Formula & Space group & System & Theory & Remark & Result & expt. \\
\hline
Mo3Ag & Cmmm & - & r2SCAN & - & volume 16.0 A^3/atom & - \\
antifluorite Be$_{2}$C & - & P = 20 GPa & PBEsol & - & calculated VBM–CBM gap 1.11 eV & - \\
Al$_{3}$NiAg & P3m1, No. 156 & - & EAM (force field) & - & volume 17.1 A^3/atom & - \\
HgNa$_{2}$O$_{2}$ & I4/mmm, No. 139 & P = 7.5 GPa & PBEsol & without LO-TO splitting & highest optical phonon frequency at Γ 657 cm-1 & - \\
hcp Y & P6$_{3}$/mmc, No. 194 & - & r2SCAN & - & bulk resistivity at room temperature 60.7 μΩ·cm & resistivity 59.6 μΩ cm (polycrystal, 295 K, handbook value) \\
cristobalite-type BAsO$_{4}$ & I$\bar{4}$, No. 82 & - & PBE0@PBE & - & calculated VBM–CBM gap 7.13 eV & - \\
Cs3RbI4 & Pm-3m & - & PET-OMAD-S (machine-learned potential) & - & v$_{t}$ (polycrystal) 1.024 km s⁻¹; elastic Debye temperature θ$_{D}$ 90.28 K & - \\
ordered Mg$_{0.5}$Zn$_{0.5}$Se & R3m, No. 160 & - & PBEsol & - & calculated VBM–CBM gap 1.56 eV & - \\
hcp Cd & - & P = 1 GPa & PBE+D4 & - & volume 21.0 A^3/atom & Cd (P63/mmc) at ambient pressure: volume 21.59 Å³/atom (diffraction) \\
tetragonal SrC$_{2}$ & I4/mmm, No. 139 & - & TPSS & - & volume 19.2 A^3/atom & volume 19.09 Å³/atom (diffraction) \\
rocksalt TiC & Fm$\bar{3}$m, No. 225 & P = 3 GPa & MEAM (force field) & without LO-TO splitting & highest optical phonon frequency at Γ 692 cm-1 & - \\
NiZr$_{2}$ & I4/mcm, No. 140 & - & PET-OMAD-S (machine-learned potential) & - & volume 17.7 A^3/atom & volume 18.47 Å³/atom (diffraction) \\
tetragonal PtS & - & P = 7.5 GPa & GW (G₀W₀@PBE) & - & calculated direct band gap 0.820 eV & PtS (tetragonal, B17, P42/mmc): band gap 0.64 eV (polycrystal, thermal gap, p-type) \\
SnPd$_{2}$Sc & Fm$\bar{3}$m, No. 225 & at the lattice parameters of YPd$_{2}$Sn & PBEsol & - & elastic modulus C$_{44}$ 41.77 GPa; Poisson's ratio (Hill) 0.375; longitudinal acoustic velocity (polycrystalline average) 3.800 km s⁻¹; v$_{t}$ (polycrystal) 1.701 km s⁻¹; elastic Debye temperature θ$_{D}$ 215.1 K & unstrained SnPd2Sc (cubic L21 Heusler, Fm-3m): Debye temperature 277 K (ceramic, calorimetric, relaxation calorimetry) \\
CaCN$_{2}$ & R$\bar{3}$m, No. 166 & under biaxial strain of +1.6% in the (0001) plane & r2SCAN & - & effective mass of electrons 0.60 mₑ & - \\
alpha-GeTe & - & under biaxial strain of -2% in the (0001) plane & PW91 & - & volume 27.5 A^3/atom & unstrained GeTe (Fm-3m): volume 27.27 Å³/atom (diffraction) \\
hexagonal NbB$_{2}$ & - & ε_[11$\bar{2}$0] = +1%, uniaxial & LDA & - & N(E) within ~0.2 eV of E$_{F}$ 0.335 states/eV per atom; ⟨v$_{F}$⟩ 8.215 10⁵ m/s & - \\
PdTe$_{2}$ & P$\bar{3}$m1, No. 164 & P = 1 GPa & WC+SOC & - & N(E) within ~0.2 eV of E$_{F}$ 0.494 states/eV per atom; ⟨v$_{F}$⟩ 6.476 10⁵ m/s & - \\
2H-SiC & P6$_{3}$mc, No. 186 & - & PET-MAD-S 1.6+D3(BJ) (machine-learned potential) & without LO-TO splitting & highest optical phonon frequency at Γ 835 cm-1 & SiC (3C (zinc blende), F-43m): highest zone-centre phonon 797.5 cm⁻¹ (292 K, FTIR reflectance) \\
stishovite (SiO$_{2}$) & P4$_{2}$/mnm, No. 136 & - & GLLB-SC & - & calculated VBM–CBM gap 8.64 eV & optical gap 8.75 eV (single crystal, 290 K, optical absorption threshold) \\
B2 AuMg & Pm$\bar{3}$m, No. 221 & ε_[001] = -2.4%, uniaxial & vdW-DF-cx & - & volume 17.4 A^3/atom & unstrained AuMg (Pm-3m): volume 17.31 Å³/atom (diffraction) \\
InLiO$_{2}$ & I4$_{1}$/amd, No. 141 & - & PBEsol & - & volume 10.9 A^3/atom & - \\
alpha-Hf & - & - & PBEsol & - & volume 21.5 A^3/atom & volume 22.38 Å³/atom (diffraction) \\
In$_{3}$La & Pm$\bar{3}$m, No. 221 & ε_[110] = +4.5%, uniaxial & PBEsol & - & total EPC strength λ 0.447; electron mean free path λ (300 K) 8.295 nm & unstrained In3La (Pm-3m): electron–phonon coupling constant 0.44 (by McMillan's formula, from Tc and heat capacity) \\
AgMgSb & F$\bar{4}$3m, No. 216 & P = 1.5 GPa & LDA & - & volume 21.5 A^3/atom & AgMgSb (I-4c2) at ambient pressure: volume 22.27 Å³/atom (diffraction) \\
ZB InP & - & - & HSE06@PBE & - & calculated VBM–CBM gap 1.35 eV & band gap 1.35 eV (300 K) \\
Al & Fm-3m & -2% uniaxial strain along [001] & r2SCAN & - & bulk resistivity at room temperature 2.0 μΩ·cm & unstrained Al (fcc, Fm-3m): resistivity 2.82 μΩ cm (293 K) \\
VHf$_{3}$N$_{4}$ & Pm$\bar{3}$m, No. 221 & - & PBEsol & not the ground state & ρ 12.24 g/cm^3; mean nearest-neighbor separation 2.217 Å; a-axis lattice constant 4.434 Å; average of the 6 shortest interatomic distances from the V site 2.217 Å & - \\
BaCu2O2 & I4/mmm & - & PW91 & - & enthalpy of formation -1.10 eV/atom & - \\
ZrHf$_{2}$CN$_{2}$ & P3m1, No. 156 & - & PET-OMat-S (machine-learned potential) & - & softest optical mode frequency at q = 0 (negative if unstable) 93.10 cm-1 & - \\
rhombohedral Ni$_{3}$S$_{2}$ & - & - & PBEsol & - & a-axis lattice constant 5.638 Å; lattice parameter c 7.005 Å; ρ 6.205 g/cm^3; mean nearest-neighbor separation 2.218 Å & a = 5.746, c = 7.134 Å (heazelwoodite, rhombohedral), density 5.82 g/cm³ (heazlewoodite) \\
L12 ScGa3 & Pm-3m & -0.75% biaxial strain in the (111) plane & PBE & doubtful & ⟨v$_{F}$⟩ 6.296 10⁵ m/s & - \\